| Crystal | Space group | Functional | Bulk modulus [GPa] | measured |
|---|---|---|---|---|
| Mg3La3Zn2Al | P-62m | HSE06 | 46 | - |
| SrAgPdSi2 | I-4m2 | HSE06 | 90 | - |
| TiRh2Al3 | P4/mmm | GGA-PBEsol | 166 | - |
| zirconium germanate (ZrGeO4) | Cmmm | rigid-ion Morse (force field) | 275 | ZrGeO4 (I41/a): bulk modulus = 238 GPa (high-pressure angle-dispersive powder X-ray diffraction) |
| YZr3 | P-6m2 | PET-OMat-S (machine-learned potential) | 74 | - |
| CsK2BiF6 | R3 | GGA-PBEsol | 25 | - |
| BaLaZnNbO6 | P1 | r²SCAN | 146 | - |
| Ta2CrMn2V | C2/m | GGA-PBEsol | 246 | - |
| Li2SrCaSb2 | P-3m1 | GGA-PBEsol | 38 | - |
| La8Se11S | Pm | GGA-PBEsol | 67 | - |
| In4AlAs4Sb | R3m | GGA-PBEsol | 55 | - |
| Au2SnSb | R-3m | r²SCAN | 86 | - |
| CdHg2Te2Se | Cmc21 | GGA-PBEsol | 44 | - |
| Ta3W2Mo | P4/mmm | GGA-PBEsol | 257 | - |
| Mg6InAl | Amm2 | HSE06 | 42 | - |
| Nb2AlSb3 | P-4m2 | GGA-PBEsol | 126 | - |
| HfWSi | Fmmm | PET-OMat-S (machine-learned potential) | 192 | - |
| ScMnRhPt | F-43m | HISS | 154 | - |
| SrMgS4 | I222 | MACE-MPA-0 (machine-learned potential) | 48 | - |
| K6O2Te | P-31m | SevenNet-l3i5 (machine-learned potential) | 24 | - |
| SrCo2O3 | Cmmm | GGA-PBEsol | 108 | - |
| Sr2KTl3O4 | Cm | MACE-MPA-0+D3(BJ) (machine-learned potential) | 35 | - |
| Sn4SSe2Te | P2/m | SevenNet-0 (machine-learned potential) | 39 | - |
| La2AlSi | Amm2 | PET-OMAD-S (machine-learned potential) | 59 | - |